Compound	Space group	Functional	Result	experiment
Cu2HgTiS4	I-42m	WC	electron band mass 0.67 m_0	-
ZnTe	R3m	PBEsol	volume 27.9 Å^3/atom	ZnTe (F-43m): volume 28.22 Å³/atom (diffraction)